Calculated properties

Compound; Symmetry; System; lab value; Method; Result
L21 LaAg2In; -; compare: mixture; volume = 22.90 Å³/atom (diffraction); DFT (LDA); "LDA equilibrium volume 21.70 Å3/atom; E_form calculated within the LDA -0.376 eV atom⁻¹"
Rh4As; Cmmm; compare: mixture; -; DFT (LDA); "LDA equilibrium volume 14.33 Å3/atom; E_form calculated within the LDA -0.075 eV atom⁻¹; largest atomic magnetic moment in the local density approximation 0.00 μ_B"
LiBePdBr5; Pm; compare: mixture; -; DFT (LDA); "LDA equilibrium volume 23.41 Å3/atom; E_form calculated within the LDA -0.852 eV atom⁻¹"
GaAlCl4; I41/a; compare: mixture; -; DFT (LDA); "LDA equilibrium volume 23.83 Å3/atom; E_form calculated within the LDA -1.419 eV atom⁻¹"
KBrO3; R3m; compare: mixture; volume = 16.95 Å³/atom (diffraction), formation enthalpy = -360.2 kJ/mol (298 K); DFT (LDA); "LDA equilibrium volume 15.04 Å3/atom; E_form calculated within the LDA -0.884 eV atom⁻¹"
SrCu3Si; P4/nmm; compare: elements; -; DFT (LDA); "LDA equilibrium volume 16.47 Å3/atom; E_form calculated within the LDA -0.207 eV atom⁻¹"
LiV2ReO9; P4/n; compare: mixture; -; DFT (LDA); "LDA equilibrium volume 13.13 Å3/atom; E_form calculated within the LDA -2.289 eV atom⁻¹"
Mg3In; Fm-3m; compare: structure; -; DFT (LDA); "LDA equilibrium volume 21.20 Å3/atom; E_form calculated within the LDA -0.064 eV atom⁻¹"
UO2(SO4) (uranyl sulphate); P42/m; compare: structure; "UO2(SO4) (β, P21/c): formation enthalpy = -1845.1 kJ/mol (298.15 K, solution calorimetry); UO2(SO4) (P21/c): volume = 15.08 Å³/atom (diffraction)"; DFT (LDA); "LDA equilibrium volume 13.84 Å3/atom; E_form calculated within the LDA -2.423 eV atom⁻¹"
ordered Ta0.5Nb0.5B2; Pmmm; compare: mixture; -; DFT (LDA); "LDA equilibrium volume 8.89 Å3/atom; E_form calculated within the LDA -0.755 eV atom⁻¹"